Within GGA-PBE, MoGeSi [I4mm, No. 107] is found to have an average volume per atom of 14.5 A^3/atom. Within GGA-PBEsol, YSc₂N₃ [P3̄m1, No. 164] is found to have an average volume per atom of 12.2 A^3/atom. Pb₂MoWO₈ [I4̄, No. 82] was studied in GGA-PBEsol, where its average volume per atom equals 14.8 A^3/atom. Within EAM (force field), W₆Mo [R3̄, No. 148] is found to have an average volume per atom of 15.9 A^3/atom. Within SevenNet-0 (machine-learned potential), L12 LaPb3 [Pm-3m] is found to have an average volume per atom of 30.8 A^3/atom. Experimentally, it has a volume of 30.16 Å³/atom (diffraction). ScNbGa₂Sb₂ [Pm, No. 6] was studied in GGA-PBEsol, where its average volume per atom equals 19.4 A^3/atom. Within GGA-PBEsol, Hf₃ZrO₈ [P1, No. 1] is found to have an average volume per atom of 11.1 A^3/atom. HfNb₃Ti₂C₆ [C2/m, No. 12] was studied in PET-OMat-S (machine-learned potential), where its average volume per atom equals 11.2 A^3/atom. Hf₃ZrCN [Amm2, No. 38] was studied in GGA-PBEsol, where its average volume per atom equals 15.7 A^3/atom. Hf₃GeSi₄O₁₆ [P1, No. 1] was studied in r²SCAN, where its average volume per atom equals 17.1 A^3/atom. rock-salt SnSe was studied in SevenNet-l3i5 (machine-learned potential), where its average volume per atom equals 27.8 A^3/atom. Experimentally, SnSe (Fm-3m) has a volume of 27.27 Å³/atom (diffraction). HfTi₂SiO₈ [C222, No. 21] was studied in GGA-PBE, where its average volume per atom equals 11.6 A^3/atom.